First-principles data

Ag₄Al [I4/m, no. 87] was studied in LDA, where its density of states N(E) averaged over approximately EF ± 0.2 eV equals 0.281 states/eV per atom.

Substitutional Bi on the Hg site (Bi_Hg) in orthorhombic mercury oxide (substitution level 1/16) was studied in HSE06+D3(BJ), where its calculated maximum gap around the Fermi energy equals 1.153 eV and its calculated energy gap between occupied and unoccupied states equals 0.000 eV. As measured, undoped HgO (Pnma) has a band gap of 1.9 eV (powder).

Neutral interstitial Mg (Mgᵢ) in SrMgPt₂Si₂ [P3̄m1, no. 164] (calculated in a cell of 54 atoms) was studied in OFR2, where its density of states N(E) averaged over approximately EF ± 0.4 eV equals 0.366 states/eV per atom.

Within PBEsol, a neutral Se-on-S antisite in a sheet of In3GaSe3S (32-atom cell) is found to have a calculated maximum gap around the Fermi energy of 1.698 eV and a calculated energy gap between occupied and unoccupied states of 1.698 eV.